Computed values

* K2Ca2NF3 [R-3m]: DFT-r2SCAN theoretical E_gap 1.77 eV
* CaAcTl2 [Fm-3m]: DFT-r2SCAN theoretical E_gap 0.00 eV
* CuZn2GaTe4 [I-42m]: DD-r²SCANH with spin-orbit coupling theoretical E_gap 1.51 eV
* rock-salt CdSe: HSE06+D3 theoretical E_gap 0.34 eV [lab value: CdSe (phase not stated): band gap = 1.74 eV (bulk, direct)]
* ZnWO4 [P2/c]: GW (G0W0 from r²SCAN) theoretical E_gap 4.58 eV
* KH3F4 [R-3c]: DFT-HSE06 theoretical E_gap 9.99 eV
* La2AlO3N [I4mm]: DD-r²SCANH with spin-orbit coupling theoretical E_gap 2.66 eV
* CuSi2P3 [Imm2]: HSE06+D3 theoretical E_gap 0.21 eV
* h-BN [P63/mmc]: DFT-HSE06 theoretical E_gap 5.49 eV [lab value: band gap = 5.97 eV (hexagonal, bulk)]
* CaAl2Sb2 [R-3m]: DFT-HSE06 theoretical E_gap 0.33 eV
* BaHgOTe [Cmc21]: DFT-HSE06 theoretical E_gap 1.45 eV
* SnAs2S [Pmn21]: DD-RSH-CAM with spin-orbit coupling theoretical E_gap 0.75 eV
* Mg3P2 [P-3m1]: DFT-HSE06 theoretical E_gap 1.86 eV [lab value: Mg3P2 (Ia-3): band gap = 1.6 eV (approximate value)]
* Cs2AcIO6 [Fm-3m]: DFT-HSE06 theoretical E_gap 4.41 eV
* CaLa2SnO6 [R-3]: DD-r²SCANH with spin-orbit coupling theoretical E_gap 6.90 eV
* AgHF2 [P4/mmm]: r²SCAN+D4 theoretical E_gap 1.99 eV
* HoAg2In [Fm-3m]: DFT-r2SCAN (remark: 4f levels left out) theoretical E_gap 0.00 eV
* InSbCl6 [R3]: DFT-HSE06 theoretical E_gap 4.12 eV
* Tl2CaHfS4 [C2/c]: DFT-HSE06 theoretical E_gap 1.76 eV
* CdSnSBr2 [Cmcm]: DFT-HSE06 theoretical E_gap 2.98 eV [lab value: CdSnSBr2 (orthorhombic): band gap = 2.72 eV]
* Lu6PtCl10 [P-1]: DFT-HSE06 theoretical E_gap 1.40 eV
* LaAgMo2O8 [I-4]: DFT-r2SCAN theoretical E_gap 2.82 eV
* Ca3Cu2O5 [Immm]: rev-vdW-DF2 theoretical E_gap 0.13 eV
* bertrandite (Be4Si2O7(OH)2): DFT-HSE06 theoretical E_gap 7.94 eV
* KPO2F2 [Pnma]: DFT-HSE06 theoretical E_gap 7.38 eV
* Rb2HgCl4 [P4/mmm]: DFT-HSE06 theoretical E_gap 2.95 eV
* BeBrCl [C2/m]: PBE+D3 theoretical E_gap 5.72 eV
* Cu2ZnHfTe4 [P-42m]: DFT-HSE06 theoretical E_gap 2.17 eV
* La2Ni2I [P-6m2]: DFT-r2SCAN theoretical E_gap 0.00 eV
* RbBr3 [Cmc21]: G0W0 with spin-orbit coupling theoretical E_gap 4.46 eV
* Ag2Te [Cmcm]: DD-r²SCANH with spin-orbit coupling theoretical E_gap 1.32 eV [lab value: Ag2Te (P21/c): band gap = 0.02 eV]
* LaBi2O4Cl [P4/mmm]: DFT-HSE06 theoretical E_gap 2.20 eV [lab value: LaBi2O4Cl (P21/c): band gap = 2.79 eV (powder, optical absorption edge)]